Calculated properties

Formula & Space group & Functional & Remark & Result & experimental value \\
\hline
Heusler Ru2HfSn & Fm-3m & optB88-vdW & - & volume 16.7 Å3/atom & - \\
orthorhombic intermetallic LaRh & Cmcm & SCAN & - & lattice parameter along the a axis 3.970 Å; unit cell dimension b 11.445 Å; c-axis length 4.121 Å & - \\
GdC2 & I4/mmm & BEEF-vdW & in its own antiferromagnetic order & net spin moment 0.00 μB per atom & - \\
monoclinic KCu4AsS4 & P21 & r²SCAN & - & computed E_gap 1.43 eV & - \\
tetragonal Eu2ZnGe2OS6 & P-421m & r²SCAN & - & Eu spin moment 6.81 μ_B & - \\
NaVSi2O6 pyroxene & - & HSEsol & - & elastic stiffness coefficient c33 293 GPa; elastic stiffness coefficient c44 68.0 GPa; elastic stiffness coefficient c66 102 GPa & - \\
orthorhombic platinum monosilicide & - & SCAN & - & E_form -0.81 eV atom⁻¹ & formation enthalpy = -120 kJ/mol (298.15 K) \\
YbVO4 & I41/amd & r²SCAN & - & Yb spin moment 0.96 μ_B & - \\